Simulation summary

Calculations on TiTa4W5 (P4/mmm, no. 123) with EAM (force field) yield a volume of 16.8 Å³ per atom.
Calculations on disilicon carbide (I41/amd, no. 141) with r2SCAN-L yield a volume of 13.1 Å³ per atom.
Calculations on Mg2CuInS4 (I-42m, no. 121) with hybrid DFT (HSE06) yield a volume of 22.1 Å³ per atom.
With DFT (r2SCAN), we obtain for Sc2Zr2Ag (I4/mmm, no. 139) a volume of 22.1 Å³ per atom.
Calculations on Y3GaSe6 (Cmc21) with hybrid DFT (HSE06) yield a volume of 26.0 Å³ per atom.
Calculations on AgGaO2 (Pna21) with PET-MAD-S 1.6 (machine-learned potential) yield a volume of 13.6 Å³ per atom. When it is measured, the volume is 13.59 Å³/atom (293 K, diffraction).
Calculations on Co4CuAl5 (C2/m) with DFT (PBEsol) yield a volume of 11.6 Å³ per atom.
Calculations on B5PAs3Sb (R3m, no. 160) with DFT (r2SCAN) yield a volume of 14.1 Å³ per atom.
With r2SCAN+D3(BJ)-ATM, we obtain for AlBAs2 (P-4m2) a volume of 17.9 Å³ per atom.
Calculations on YTa2Ge2 (I4/mmm) with PET-OMAD-S (machine-learned potential) yield a volume of 19.0 Å³ per atom.
Calculations on HfTiVSe6 (Cm, no. 8) with r2SCAN+D3(BJ) yield a volume of 22.5 Å³ per atom.
Calculations on Y3CuAg2 (P4/mmm, no. 123) with vdW-DF3-opt1 yield a volume of 22.0 Å³ per atom.
With DFT (PBEsol), we obtain for Al5Si (P-62m, no. 189) a volume of 15.9 Å³ per atom.
With DFT (r2SCAN), we obtain for MnBSi (P21/m, no. 11) a volume of 9.8 Å³ per atom.
Calculations on SrZnGa (Imm2) with DFT (PBEsol) yield a volume of 22.7 Å³ per atom.
Calculations on dipalladium silicide (Fm-3m, no. 225) with r2SCAN+SOC yield a volume of 15.3 Å³ per atom. When Pd2Si (P-62m) is measured, the volume is 13.94 Å³/atom (diffraction).